First-principles data

- orthorhombic LaAuIn₂Si (space group Imm2): MACE-MPA-0 (machine-learned potential) (remark: doubtful: it relaxed to a cell whose proportions differ from the given one's by over 8%; without LO-TO splitting) highest Γ-point phonon frequency 275 cm^-1
- Mg5ZnO6 (space group R32), -1% biaxial strain in the (0001) plane: PBEsol ΔE vs. the undeformed cell 1.988 meV per atom, average in-plane normal stress (+ tensile, − compressive) -2.739 GPa
- tetragonal MgZnO₂ (space group P4/nmm), pressurized to 4.5 GPa: r²SCAN isotropic average of the lattice thermal conductivity tensor at room temperature 18.75 W m-1 K-1, 300 K lattice thermal conductivity (LTC) transverse to the c axis 20.62 W m-1 K-1, isotopically pure lattice thermal conductivity κ_pure at room temperature, averaged over x, y and z 19.19 W m-1 K-1
- cubic V₆WSn (space group Pm3̄): r²SCAN density 8.694 g/cc, mean nearest-neighbour (NN) spacing 2.426 Å, unit-cell edge length a 4.879 Å, average Sn-site bond length (12 nearest neighbors) 2.754 Å
- Ga2Al4P3Sb3 (space group P-4m2): LDA volume 23.8 Å³/atom
- orthorhombic Co₉AlGa₂ (space group Immm): PBEsol average distance d_avg from Ga to the 8 nearest atoms 2.425 Å
- SnPb3Se3Te (space group R3m): LDA volume 30.2 Å³/atom
- trigonal Ba₂SrTi₃O₉ (space group P3m1): PBEsol ε_s 92.8
- cubic VAu₃ (space group Pm3̄m): HSE06 total magnetic moment per atom 0.80 μB per atom
- alpha-SnS (space group Pnma): r²SCAN volume 25.6 Å³/atom [observed: volume = 24.54 Å³/atom (diffraction)]
- IrAsTe (space group P213): GW (G0W0@HSE06) calculated band-gap energy 1.37 eV
- Ba2Ca2SbTe2Cl (space group I4/mmm): HSE06 ΔH_f -1.78 eV/atom
- tetragonal SrCaHf₂N₄ (space group P4mm), biaxially strained by -0.8% in the (001) plane: PBEsol volume 15.8 Å³/atom
- tetragonal Hf₂MoPd (space group P4/mmm): PET-MAD-S 1.6 (machine-learned potential) Hill shear modulus 49.70 GPa, polycrystalline Young's modulus (Hill) 133.2 GPa, elastic modulus C11 196.5 GPa, elastic modulus C12 124.8 GPa, elastic modulus C13 96.05 GPa, elastic modulus C33 223.9 GPa
- trigonal SrSn₂ (space group P3̄m1): PET-MAD-S 1.6 (machine-learned potential) K_0 38 GPa
- ZnHg4S4Te (space group I-4): MACE-MPA-0 (machine-learned potential) (remark: without LO-TO splitting) highest Γ-point phonon frequency 249 cm^-1
- tetragonal In₃BP₄ (space group P4̄m2): HSE06 calculated E_g^dir 1.014 eV
- rhombohedral CsZn₂BO₃Cl₂ (space group R32): r²SCAN ΔH_f -2.05 eV/atom
- monoclinic Na₂SnZrS₄ (space group P2/m): PET-OMAD-S (machine-learned potential) volume 21.5 Å³/atom
- GaSF (space group P3m1): AFQMC cohesive energy 3.913 eV/atom
- FeB (space group Cmcm), +1.2% biaxial strain in the (001) plane: PBEsol total magnetic moment per atom 0.61 μB per atom [observed: unstrained FeB (FeB type, Pnma): saturation moment per atom = 0.56 μB (bulk magnetic measurements)]
- Mn2Fe2Ni (space group I4mm): r²SCAN+rVV10 total magnetic moment per atom 2.82 μB per atom
- tetragonal CdZn₂WAs₄ (space group I4̄2m): MACE-MPA-0 (machine-learned potential) lowest ω_opt(Γ) (< 0 if imaginary) 37.48 cm^-1
- tetragonal Ca₄HgO₅ (space group I4/m): r²SCAN electron effective mass m* 0.44 m0